First-principles data

Compound; Symmetry; System; Method; Remark; Result; measured
TaB2; P6/mmm; on the lattice of CrB2; DFT-LDA; -; "DOS within ~0.2 eV of EF 0.207 states/eV per atom; avg. Fermi velocity vF 11.90 10⁵ m/s"; -
TiAu4; I4/m; -; r²SCAN; -; DOS within ~0.2 eV of EF 0.649 states/eV per atom; -
UCu2P2; #164; +1.5% biaxial strain parallel to (10-10); r²SCAN; -; "DOS within ~0.2 eV of EF 0.343 states/eV per atom; spin polarization near the Fermi level 90.96 %; maximum atom-resolved spin moment 2.078 μ_B"; unstrained UCu2P2 (P-3m1): ordered moment = 2 μB (for U)
Rb2HgF6; #225; in the Cs2HgF6 lattice; GGA-PBEsol; -; DOS within ~0.2 eV of EF 1.093 states/eV per atom; -
Ni4Ag3; #139; -; BEEF-vdW; -; "DOS within ~0.2 eV of EF 1.212 states/eV per atom; spin polarization near the Fermi level -69.48 %; maximum atom-resolved spin moment 0.556 μ_B"; -
V2Pt3; #71; -3% biaxial strain parallel to (100); OFR2; -; DOS within ~0.2 eV of EF 0.849 states/eV per atom; -
ordered YSe0.25S0.75; #65; -; GGA-PBEsol; -; DOS within ~0.2 eV of EF 0.387 states/eV per atom; -
Ag7Ni2; #139; -; r²SCAN; doubtful; DOS within ~0.2 eV of EF 0.529 states/eV per atom; -